GLLB-SC run on Al2Ga2P3As (Pm), at 0.5 GPa finished: electron effective mass = 0.31 m_e
SevenNet-l3i5 (machine-learned potential) run on Ca₂ZrPbO₆ (P4/mmm) (remark: without LO-TO splitting) finished: highest zone-center phonon = 769 cm-1
PBE+D3(BJ) run on V2S3Se (P-6m2) finished: formation energy = -0.91 eV/atom
DFT-PBE run on V (Im-3m) finished: density of states within about 0.2 eV of the Fermi level = 1.705 states/eV per atom, mean Fermi velocity = 4.089 10⁵ m/s
RPBE run on MgSeO (R3) finished: calculated band gap = 1.49 eV
DFT-PBEsol run on Ta2NbN3 (P-6), -1% biaxial strain in the (10-10) plane finished: lattice constant c = 2.867 Å, density = 12.38 g/cm³, mean distance to the nearest neighbour = 2.066 Å, shortest distance from N to its first shell of neighbours = 2.024 Å, longest distance from N to its first shell of neighbours = 2.158 Å, strain normal to the (10-10) plane = 0.752 %
DFT-PBE run on Ti₃NbN₄ (P4/mmm), +1.2% [110] uniaxial strain finished: volume = 10.0 Å³/atom
DFT-PBEsol run on AlGe₂TaO₆ (Fm-3m), at 2.5 GPa finished: volume = 11.1 Å³/atom
GFN1-xTB (tight binding) run on WMo₂ReS₈ (Pmm2) (remark: doubtful: it relaxed to a cell whose proportions differ from the given one's by over 8%) finished: bulk modulus = 54 GPa
PBE+U run on EuCu4P2 (P42/mnm) finished: lattice constant a = 7.408 Å, lattice constant c = 3.850 Å
DFT-PBEsol run on ErTa (P-6m2) finished: volume = 21.1 Å³/atom
DFT (r2SCAN) run on La4MgOS6 (P63mc), +1% uniaxial strain along [0001] finished: hole mass (harmonic mean over directions) = 0.837 m_e
DFT-PBEsol run on Ge₂WCrTe₆, 2D sheet, under an in-plane biaxial strain of +2.4% finished: largest spin moment on one atom = 2.858 μB, mean in-plane stress, positive in tension = 1.091 N/m
DFT-PBEsol run on Ca5CdO6 (Cm), +0.75% uniaxial strain along [100] finished: electron effective mass = 0.42 m_e
DFT (LDA) run on ScTeCl, 2D sheet, in-plane uniaxial ε = +3.6%, ⊥ shortest lattice translation finished: electron affinity = 5.08 eV
DFT-PBEsol run on CdSn₄SSe₄ (Imm2), at the lattice parameters of CdZn₄SSe₄ finished: density of states within about 0.2 eV of the Fermi level = 0.320 states/eV per atom
GW (G0W0@PBEsol) run on TiSiO4 (P63mc) finished: calculated band gap = 7.16 eV
EAM (force field) run on TiFePt₃Ni₃ (P-4m2) finished: bulk modulus = 193 GPa
DFT (r2SCAN) run on FeVO₃ (R3c), (0001) in-plane biaxial strain of +1.5% finished: volume = 10.1 Å³/atom
DFT-PBEsol run on Cr2VTe4 (C2/m), -2% biaxial strain in the (001) plane finished: magnetic moment = 1.03 μB/atom
GW (G0W0@PBE) run on NaBiTi₂O₆ (P4mm) finished: calculated band gap = 3.99 eV [experiment: Bi0.5Na0.5TiO3 (rhombohedral perovskite, R3c): band gap 3.3 eV]
DFT-PBE run on B2 FeCo (Pm-3m) finished: magnetic moment = 2.26 μB/atom [experiment: saturation moment per atom 2.5 μB (0 K)]
DFT (LDA) run on ordered Al₀.₅Ga₁.₅O₃ (R3) (remark: doubtful: it includes the strain energy of another functional's geometry) finished: formation energy = -2.55 eV/atom
DFT (r2SCAN) run on Cr2MoN3 (P-62c) (remark: doubtful) finished: density of states within about 0.4 eV of the Fermi level = 0.400 states/eV per atom, spin polarisation near the Fermi level = 80.40 %, largest spin moment on one atom = 2.187 μB
PET-OMat-S (machine-learned potential) run on YNi2Ga2C (I4/mmm) finished: shear modulus (Hill average) = 35.61 GPa, Young's modulus (Hill average) = 97.29 GPa, elastic constant C11 = 142.5 GPa, elastic constant C12 = 125.8 GPa, elastic constant C13 = 81.14 GPa, elastic constant C33 = 231.2 GPa
DFT-PBE run on TiWO₅ (Pmn2₁), under +0.75% shear between [010] and [100] finished: calculated smallest direct gap = 1.628 eV
DFT (r2SCAN) run on ordered PbSe₀.₅Te₀.₅ (Pm), (010) in-plane biaxial strain of -3% finished: calculated band gap = 0.42 eV [experiment: unstrained PbSe0.5Te0.5 (alloy, Fm-3m): band gap 0.3 eV (300 K, optical gap)]
PBEsol0 run on ordered HgSe₀.₇₅S₀.₂₅ (P-43m) finished: calculated smallest direct gap = 0.551 eV
DFT (r2SCAN) run on SnO2 (Pccn) finished: volume = 18.1 Å³/atom [experiment: SnO2 (P42/mnm): volume 11.97 Å³/atom (diffraction)]
PBE+D4 run on high tridymite (SiO₂), (11-20) in-plane biaxial strain of -3% finished: electron effective mass = 0.59 m_e [experiment: SiO2 (amorphous): electron mass 0.5 m_e (film, tunnelling effective mass, thermally grown thin oxide, Fowler-Nordheim tunnelling)]
PBE+D3(BJ) run on NbW2MoS8 (P3m1), +2% biaxial strain in the (0001) plane finished: lattice constant a = 3.251 Å, lattice constant c = 23.90 Å, density = 6.173 g/cm³, mean distance to the nearest neighbour = 2.433 Å, shortest distance from S to its first shell of neighbours = 2.422 Å, longest distance from S to its first shell of neighbours = 2.454 Å
DFT-PBE run on Cu₃CoN (R3m), at the lattice parameters of Ni₃CoN finished: magnetic moment = 0.09 μB/atom